First-principles data

Crystal & Symmetry & Theory & Result & experiment \\
\hline
α-aluminium & - & LDA & unit cell dimension a 3.986 Å; ρ$_{calc}$ 2.830 g/cm3; ⟨d$_{NN}$⟩ 2.819 Å & a = 4.049 Å (fcc, powder XRD), density = 2.7 g/cm³ (fcc) \\
GaRbSiO$_4$ & P6$_3$, no. 173 & PBE & E$_{form}$ -2.3 eV atom⁻¹ & - \\
PbCsClI$_2$ & Pmmm, no. 47 & PBE & E$_{form}$ -1.3 eV atom⁻¹ & - \\
chromium phosphorus tetrasulfide (CrPS$_4$) & C2/m, no. 12 & HSE06 & highest spin magnetic moment among all atomic sites 2.817 μB & ordered moment = 2.8 μB (for Cr, give or take 0.1, at 3 K, by neutron diffraction, on a powder) \\